DFT results

When cubic thorium hexaboride in Pm3̄m is calculated with r2SCAN+SOC, the volume per atom is 10 Å³/atom. In experiments on ThB6 (Pm-3m), the volume is 9.80 Å³/atom (diffraction).
We ran PBE on monoclinic tantalum pentoxide in Cm (uniaxial [001] strain of +1.6%, laterally clamped) and found that its harmonic average of the effective mass of holes over crystal directions is 2.277 m_0, its E(ε) − E(0) is 2.970 meV per atom and its uniaxial normal stress (compression negative) is 4.894 GPa.
We ran PET-OMat-S (machine-learned potential) on Cr2GaAs in P21 (+4.5% shear strain between [100] and [010]) and found that its E(ε) − E(0) is 7.195 meV per atom and its shear stress τ is 3.522 GPa.
When monoclinic AgScBr₄ in P2/m (uniaxial strain ε = -0.8% along [001]) is calculated with vdW-DF-C09, the harmonic average of the effective mass of holes over crystal directions is 0.952 m_0, the E(ε) − E(0) is 0.178 meV per atom and the uniaxial normal stress (compression negative) is -0.266 GPa.
We ran WC on NiPt in R-3m (on the lattice of NiCu) and found that its net magnetization is 0.3 μ_B/atom. Experimentally, unstrained Ni0.5Pt0.5 (alloy, Fm-3m) has a saturation moment per atom of 0.22 μB (average moment per atom).
We ran optB88-vdW on a two-dimensional (2D) nanosheet of niobium dioxide (biaxial in-plane strain ε = +1%) and found that its E(ε) − E(0) is 3.291 meV per atom and its avg. in-plane σ2D (tension > 0) is 2.689 N/m.
When trigonal Ga₃PAsSb in P3m1 is calculated with PBEsol, the crystallographic density Dx is 5.105 g/cm3, the mean NN distance is 2.438 Å, the cell parameter a is 4.058 Å, the c-axis lattice parameter is 9.964 Å and the mean distance between the gallium site and the 4 closest atoms is 2.490 Å.
We ran r2SCAN+rVV10 on tetragonal HfAl₂SnO₆ in P4/mmm (remark: doubtful) and found that its harmonic average of the effective mass of holes over crystal directions is 0.376 m_0.
We ran PBEsol on La3FeAl2O9 in P4/mmm (remark: doubtful) and found that its net magnetization is 0.2 μ_B/atom.
When rhombohedral germanium selenide (+2% biaxial strain parallel to (0001)) is calculated with GW (G0W0@PBE) (remark: doubtful: the gap is so narrow that the bands may be crossed or inverted), the calculated band gap is 0.1 eV. When unstrained GeSe (Pnma) is measured, the band gap is 1.08 eV (indirect).
We ran vdW-DF-cx on hexagonal AlBAs₂ in P6̄m2 and found that its volume per atom is 26 Å³/atom.
We ran PET-OMat-S (machine-learned potential) on B2 WMo in Pm-3m and found that its arithmetic mean of the Voigt and Reuss shear moduli is 133.7 GPa, its Young's modulus (Voigt–Reuss–Hill average) is 344.6 GPa, its C11 is 474.5 GPa, its C12 is 171.6 GPa, its C44 is 122.9 GPa and its polycrystalline Poisson's ratio ν (Hill average) is 0.289.
When hexagonal HfWSe₂Te₂ in P6̄m2 (uniaxial strain ε = +1% along [112̄0]) is calculated with PBE+D3(BJ), the calculated band gap is 0.0 eV.
We ran CHGNet 0.3.0 (machine-learned potential) on tetragonal barium iron niobate in P4/mmm and found that its volume per atom is 14 Å³/atom.
We ran r2SCAN on orthorhombic AgPt₂IrMo₄ in Pmm2 (-0.75% biaxial strain parallel to (001)) and found that its density of states within about 0.2 eV of the Fermi energy is 0.602 states/eV per atom, its E(ε) − E(0) is 3.099 meV per atom and its avg. in-plane stress (+ = tension) is -4.280 GPa.
We ran SevenNet-l3i5 (machine-learned potential) on tetragonal SnTaBa₂O₆ in P4/mmm and found that its C44 is 69.17 GPa.